Simulation summary

BeAl2O4 [Pnma]
functional: DFT-HSE06
calculated smallest direct gap: 7.956 eV
measured: band gap 9.0 eV (approximate value)

zinc-blende GaN [F-43m], -0.75% biaxial strain in the (001) plane
functional: GW (G₀W₀@PBE)
calculated smallest direct gap: 2.660 eV
measured: unstrained GaN (zincblende, F-43m): band gap 3.3 eV (0 K)

Hg3ZnSe4 [P3m1]
functional: DFT-HSE06
calculated smallest direct gap: 0.302 eV

perite PbBiO2Cl, -3% biaxial strain in the (100) plane, other dimensions held
functional: HSE06@PBE
calculated smallest direct gap: 2.837 eV
measured: PbBiO2Cl (Cmcm): optical gap 2.45 eV (at an unstated temperature, by diffuse reflectance, on a powder)

MgCaZnO3 [P3m1]
functional: HSE03
calculated smallest direct gap: 3.312 eV

AlB7N8 [Cm]
functional: PBE+D3(BJ)
calculated smallest direct gap: 2.074 eV

tantalum(V) oxide [Pmmn]
functional: HSE06@PBE
calculated smallest direct gap: 4.541 eV
measured: Ta2O5 (Amm2): band gap 4.0 eV (powder, diffuse reflectance)

molybdenum sulfide selenide [P-3m1], -1.6% biaxial strain in the (0001) plane
functional: GFN1-xTB (tight binding)
remark: doubtful: it relaxed to a cell whose proportions differ from the given one's by over 8%
calculated smallest direct gap: 0.763 eV

InAl3O6 [R3], +2.4% biaxial strain in the (0001) plane, other dimensions held
functional: HSE06@PBE
calculated smallest direct gap: 5.054 eV

Sn5S7Se3 [P3m1]
functional: PBE0@PBE
calculated smallest direct gap: 2.197 eV

MgZn2O3 [P-3m1], +4.5% biaxial strain in the (0001) plane
functional: GW (G₀W₀@PBE)
calculated smallest direct gap: 3.004 eV
measured: MgZn2O3 (alloy, P63mc): band gap 3.99 eV (film, optical transmission)

magnesium telluride [Fm-3m]
functional: DFT-PBEsol
calculated smallest direct gap: 2.233 eV
measured: MgTe (F-43m): band gap 3.5 eV (quoted in the Experimental column of Table 1)

YAl3N4 [Cmmm]
functional: DFT-r2SCAN
calculated smallest direct gap: 2.191 eV

Na2TiO3 [C2/c], +1% uniaxial strain along [001], other dimensions held
functional: DFT-r2SCAN
calculated smallest direct gap: 3.846 eV

aluminium oxide [R-3], -0.8% biaxial strain in the (0001) plane
functional: PBE0@PBE
calculated smallest direct gap: 8.518 eV
measured: unstrained Al2O3 (α, R-3c): band gap 8.8 eV (300 K)

GeSi2 [I-4m2], +2% uniaxial strain along [001], other dimensions held
functional: GW (G₀W₀@PBE)
calculated smallest direct gap: 1.201 eV

B1 zinc(II) oxide
functional: DFT-PBE
calculated smallest direct gap: 1.917 eV
measured: ZnO (wurtzite, P63mc): band gap 3.44 eV (single crystal, 10 K, photoluminescence)

Zr3TiO8 [Pm-3m]
functional: DFT-HSE06
calculated smallest direct gap: 3.212 eV

SnPtS4 [P2/m]
functional: GW (G₀W₀@PBE)
calculated smallest direct gap: 1.728 eV

epsilon-indium monoselenide
functional: GW (G₀W₀@PBEsol)
calculated smallest direct gap: 0.842 eV
measured: band gap 1.31 eV (4 K, near-band-edge photoluminescence peak)

Hf4Se7Te [Cm]
functional: DFT-HSE06
calculated smallest direct gap: 0.618 eV

BaSr2Ti2SnO9 [P3m1]
functional: rSCAN
calculated smallest direct gap: 2.883 eV

wurtzite AlSb [P63mc], +1% biaxial strain in the (0001) plane
functional: HSE06@PBE
calculated smallest direct gap: 1.342 eV
measured: unstrained AlSb (F-43m): smallest direct gap 2.22 eV

Cd2SeTe [P-4m2], -0.8% biaxial strain in the (001) plane
functional: HSE06@PBE
calculated smallest direct gap: 1.199 eV

Ag2ZnGeS4 [I-4], -1.5% biaxial strain in the (001) plane
functional: AM05
calculated smallest direct gap: 1.008 eV
measured: unstrained Ag2ZnGeS4 (tetragonal, I-42m): band gap 2.5 eV

MgZn3O4 [P3m1]
functional: HSE06@PBE
calculated smallest direct gap: 2.980 eV
measured: Mg0.25Zn0.75O (alloy, wurtzite, P63mc): band gap 3.8 eV (film, 300 K, optical absorption)

CuPt-ordered GaAlAs2, -4.5% uniaxial strain along [0001]
functional: GLLB-SC
calculated smallest direct gap: 0.870 eV

SrH4As2O8 [P-1], on the lattice of CaH4As2O8
functional: HSE06@PBE
calculated smallest direct gap: 5.854 eV

zinc metagermanate ilmenite
functional: DFT-r2SCAN
calculated smallest direct gap: 3.360 eV

tetragonal BiOI [P4/nmm], -0.8% biaxial strain in the (001) plane
functional: HSE06@PBE
calculated smallest direct gap: 2.672 eV
measured: unstrained BiOI (P4/nmm): smallest direct gap 1.94 eV (298 K, optical absorption)

Ge3SiO8 [Cmmm], +3% biaxial strain in the (001) plane, other dimensions held
functional: SCAN
calculated smallest direct gap: 2.264 eV

LaAuTi2O6 [P4/mmm]
functional: DFT-PBE
calculated smallest direct gap: 1.686 eV